compound  symmetry  method  result  experiment
CsBa2UO5  Immm, orthorhombic  r²SCAN+U shifted to the HSE06 gap  refractive index n along [100] at λ = 589 nm 1.92; n (E ∥ b, λ = 589 nm) 1.94; index of refraction along c at a wavelength of 589 nm 2.01  -
C7H7KO6S  P-1  r²SCAN+rVV10 shifted to the HSE06 gap  refractive index n at 10° from [010] (λ = 589 nm) 1.54; refractive index at 589 nm for light polarized at 22° to a 1.80; n (λ = 589 nm, E nearly ⊥ ab) 1.89  -
Sc6AtO12  R-3, rhombohedral  r²SCAN shifted to the HSE06 gap  index of refraction at 589 nm for light polarized perpendicular to the c-axis 2.35; index of refraction along c at a wavelength of 589 nm 2.30  -
RbLiZrS3  Cmcm, orthorhombic  r²SCAN shifted to the HSE06 gap  refractive index n along [100] at λ = 589 nm 2.85; n (E ∥ b, λ = 589 nm) 2.37; index of refraction along c at a wavelength of 589 nm 2.72  -
RbTlUO4  I4mm, tetragonal  r²SCAN shifted to the HSE06 gap  index of refraction at 589 nm for light polarized perpendicular to the c-axis 2.04; index of refraction along c at a wavelength of 589 nm 2.06  -
KCuMnCl6  C2, monoclinic  r²SCAN+U+rVV10 shifted to the HSE06 gap  refractive index at 39° from [001] at a wavelength of 589 nm 1.77; refractive index at 589 nm for light polarized at 46° to a 2.10; n (E ∥ b, λ = 589 nm) 2.77  -
K2AgF4  P21/c  r²SCAN shifted to the HSE06 gap  refractive index at 42° from [001] at a wavelength of 589 nm 1.46; n (E ∥ b, λ = 589 nm) 1.57; refractive index at 589 nm for light polarized at 44° to a 1.60  -
Ca5Cr3O13  P1  r²SCAN+U shifted to the HSE06 gap  refractive index n at 14° from [010] (λ = 589 nm) 1.95; refractive index at 589 nm for light polarized at 14° to a 1.97; refractive index at 39° from [001] at a wavelength of 589 nm 2.07  -
PbNpZrO6  P-31c, trigonal  r²SCAN shifted to the HSE06 gap  index of refraction at 589 nm for light polarized perpendicular to the c-axis 2.33; index of refraction along c at a wavelength of 589 nm 2.17  -
NaOsAsO6  C2  r²SCAN shifted to the HSE06 gap  n (E ∥ b, λ = 589 nm) 2.15; refractive index at 26° from [001] at a wavelength of 589 nm 2.45; refractive index at 589 nm for light polarized at 52° to a 2.14  -
Na3Ce2ZrSe6  C2/m, monoclinic  r²SCAN+rVV10 shifted to the HSE06 gap  n (E ∥ b, λ = 589 nm) 2.06; refractive index at 38° from [001] at a wavelength of 589 nm 2.43; refractive index at 589 nm for light polarized at 20° to a 2.60  -
C7H3F3O2  P21/c, monoclinic  r²SCAN+rVV10 shifted to the HSE06 gap  refractive index at 589 nm for light polarized at 42° to a 1.61; n (E ∥ b, λ = 589 nm) 1.74; refractive index at 35° from [001] at a wavelength of 589 nm 2.01  -
RhAsS  Pmn21, orthorhombic  r²SCAN shifted to the HSE06 gap  refractive index n along [100] at λ = 589 nm 5.07; n (E ∥ b, λ = 589 nm) 5.26; index of refraction along c at a wavelength of 589 nm 4.80  -
C9H12N2O4  Cc, monoclinic  r²SCAN+rVV10 shifted to the HSE06 gap  refractive index n along [100] at λ = 589 nm 1.57; n (E ∥ b, λ = 589 nm) 1.61; index of refraction at 589 nm for light polarized perpendicular to the ab-plane 1.66  -
C16H28N2NiO10S4  P-1, triclinic  r²SCAN+rVV10 shifted to the HSE06 gap  refractive index at 28° from [001] at a wavelength of 589 nm 1.66; refractive index n at 50° from [010] (λ = 589 nm) 1.79; refractive index at 589 nm for light polarized at 28° to a 2.36  -
barium titanium sulfide (BaTiS3)  Cc, monoclinic  r²SCAN shifted to the HSE06 gap  refractive index at 589 nm for light polarized at 46° to a 2.92; n (E ∥ b, λ = 589 nm) 2.98; refractive index at 38° from [001] at a wavelength of 589 nm 3.49  BaTiS3 (P63/mmc): refractive index 2.61 (in the basal plane, polarised FTIR with ellipsometry)
RbSrNbSe4  P21/m  r²SCAN+rVV10 shifted to the HSE06 gap  index of refraction at 589 nm for light polarized perpendicular to the ab-plane 2.51; refractive index n along [100] at λ = 589 nm 2.62; n (E ∥ b, λ = 589 nm) 2.65  -
CaAsO3  P-1, triclinic  r²SCAN shifted to the HSE06 gap  refractive index at 589 nm for light polarized at 38° to a 1.78; refractive index n at 25° from [010] (λ = 589 nm) 1.82; refractive index at 589 nm for light polarized at 54° to a 1.83  -
Rb3CeBi2S6  C2/m  r²SCAN+rVV10 shifted to the HSE06 gap  index of refraction at 589 nm for light polarized perpendicular to the ab-plane 2.23; n (E ∥ b, λ = 589 nm) 2.41; refractive index n along [100] at λ = 589 nm 2.41  -
RbKGeSe2S  C2/m, monoclinic  r²SCAN+rVV10 shifted to the HSE06 gap  n (E ∥ b, λ = 589 nm) 1.99; refractive index at 589 nm for light polarized at 63° to a 2.15; refractive index at 26° from [001] at a wavelength of 589 nm 2.21  -
Cs6O2BrCl  R3, rhombohedral  r²SCAN+rVV10 shifted to the HSE06 gap  index of refraction at 589 nm for light polarized perpendicular to the c-axis 1.79; index of refraction along c at a wavelength of 589 nm 1.78  -
BaScNpO6  P-31c, trigonal  r²SCAN shifted to the HSE06 gap with spin–orbit coupling  index of refraction at 589 nm for light polarized perpendicular to the c-axis 2.11; index of refraction along c at a wavelength of 589 nm 1.96  -
C16H28Cl2N4NiO8  P-1  r²SCAN+rVV10 shifted to the HSE06 gap  refractive index at 589 nm for light polarized at 33° to a 1.54; refractive index n at 37° from [010] (λ = 589 nm) 1.65; refractive index at 45° from [001] at a wavelength of 589 nm 1.70  -
Y2CuInTe4  Cmcm  r²SCAN+rVV10 shifted to the HSE06 gap  refractive index n along [100] at λ = 589 nm 4.09; n (E ∥ b, λ = 589 nm) 3.87; index of refraction along c at a wavelength of 589 nm 3.91  -